Within r2SCAN meta-GGA, ZrTaSiGe in Pmm2 is found to have an E_f of -0.3 eV/atom.
Within HSE06@PBE, trigonal silicon carbide (SiC) in P3m1 is found to have a calculated E_gap of 1.5 eV. Experiment gives SiC (4H, P63mc) a band gap of 3.2 eV (300 K).
Within DFT (PBE), cubic Laves phase W2Zr ((001) biaxial strain, ε = -2.4%) is found to have a mean density of states in a window of roughly ±0.2 eV centred on EF of 0.467 states/eV per atom, a strain energy of 21.83 meV/atom and a mean in-plane stress (negative in compression) of -7.956 GPa.
Cu2O in Cmcm was studied in DFT (PBE), where its volume equals 14 A^3/atom. As measured, Cu2O (Pn-3m) has a volume of 12.97 Å³/atom (diffraction).
Within DFT (PBE), hexagonal C2HfSi in P63mc ((0001) biaxial strain, ε = -0.8%) is found to have an a of 3.288 Å, a unit cell dimension c of 11.25 Å, a crystallographic density Dx of 7.267 g/cm³, an avg. NN distance rNN of 1.975 Å, a shortest Si–neighbor distance in the first coordination shell of 1.905 Å and a largest Si–ligand distance in the first coordination shell of 1.984 Å.
Within DFT (PBEsol), trigonal Pt3S6Se2Zr in P3m1 (remark: doubtful) is found to have a mean density of states in a window of roughly ±0.4 eV centred on EF of 0.155 states/eV per atom.
triclinic H3NaOV in P-1 was studied in PET-OMat-S (machine-learned potential) (remark: not the ground state; without LO-TO splitting), where its highest optical phonon frequency at Γ equals 1649 cm^-1.
Within PW91, SnGeTe2 in Cm (+2.4% shear strain between [001] and [010]) is found to have a strain energy of 1.683 meV/atom and a σ_shear of 0.735 GPa.
Within DFT (PBEsol), MoAl3 in I4/mmm (-0.8% uniaxial strain along [110]) is found to have a mean density of states in a window of roughly ±0.2 eV centred on EF of 0.741 states/eV per atom, an average Fermi velocity of 3.233 10⁵ m/s, a strain energy of 0.903 meV/atom and an axial stress under uniaxial loading (tensile positive) of -2.413 GPa.
Al8As7P in Pmm2 was studied in MS2 (remark: doubtful: it includes the strain energy of another functional's geometry), where its E_f equals -0.6 eV/atom.
Within r2SCAN+rVV10, a sheet of MoSeS (remark: doubtful) is found to have an ionization energy of 5.5 eV.
Within DFT (PBEsol), AlB2-type ZrB2 in P6/mmm (-3.6% biaxial strain in the (0001) plane, other dimensions held) is found to have a mean density of states in a window of roughly ±0.2 eV centred on EF of 0.093 states/eV per atom.
orthorhombic AsInPd2 in Pmn21 was studied in PET-OMAD-S (machine-learned potential), where its E_f equals -0.5 eV/atom.
trigonal As3Ga2In in P3m1 was studied in r2SCAN meta-GGA, where its lowest zone-center optical phonon frequency (negative if imaginary) equals 46.93 cm^-1.
hexagonal AsFeMn in P-62m was studied in LAK, where its magnetic moment per atom equals 1.6 μ_B/atom.
Within DFT (PBEsol), trigonal ordered Mg0.375Zn0.625O in P3m1 (P3m1 ordered phase, 25% dissimilar pairs) is found to have a crystallographic density Dx of 4.632 g/cm³, an avg. NN distance rNN of 1.971 Å, an a of 3.254 Å and a unit cell dimension c of 20.63 Å.
cubic BaZrO3 in Pm-3m (+2.25% shear strain between [001] and [110]) was studied in DFT (PBE), where its electron band mass equals 0.50 m_0.
trigonal GaN2Y in P3m1 was studied in PET-OMAD-S (machine-learned potential), where its lowest zone-center optical phonon frequency (negative if imaginary) equals 26.51 cm^-1.
rhombohedral C3W4 in R-3m was studied in MACE-MPA-0 (machine-learned potential), where its E_f equals 0.1 eV/atom.
Within r2SCAN+D3(BJ), HfTiS4 in P-3m1 (+1% biaxial strain in the (0001) plane) is found to have a calculated E_gap of 0.6 eV.
Within DFT (PBE), cubic AlCd in Pm-3m (remark: doubtful: it includes the strain energy of another functional's geometry) is found to have an E_f of 0.2 eV/atom.
monoclinic AlGaInN3 in Cm was studied in SCAN, where its calculated E_gap equals 1.6 eV.
Within r2SCAN meta-GGA, rhombohedral AlIrNiPt in R3m (remark: doubtful: it includes the strain energy of another functional's geometry) is found to have an E_f of -0.3 eV/atom.
Within DFT (PBEsol), trigonal ordered HgS0.625Se0.375 in P3m1 is found to have a volume of 27 A^3/atom.